With MACE-MPA-0+D3(BJ) (machine-learned potential), we obtain for Zn3Bi2S2Cl8 in C2/m, No. 12 a mean atomic volume of 23.7 Å³/atom.

Calculations on titanium in Im-3m, No. 229 (under 3 GPa pressure) with EAM (force field) yield a mean atomic volume of 16.5 Å³/atom. As measured, Ti (Im-3m) at ambient pressure has a volume of 17.68 Å³/atom (298 K, diffraction).

With HSE06@PBE, we obtain for PbSi5N8 in R-3m, No. 166 (biaxially strained by +3% in the (0001) plane) a calculated smallest direct gap of 2.125 eV.

Calculations on TaVN2 in P-6m2, No. 187 (biaxially strained by +2.4% in the (10-10) plane) with DFT-PBE yield a unit-cell parameter c of 5.678 Å, a D_calc of 10.53 g/cm³, a mean distance to the closest neighbouring atom of 2.143 Å, a shortest center-to-vertex distance in the Ta coordination polyhedron of 2.219 Å, a largest Ta–ligand distance in the first coordination shell of 2.249 Å and an out-of-plane strain ε_⊥ for the (10-10) orientation of -1.144 %.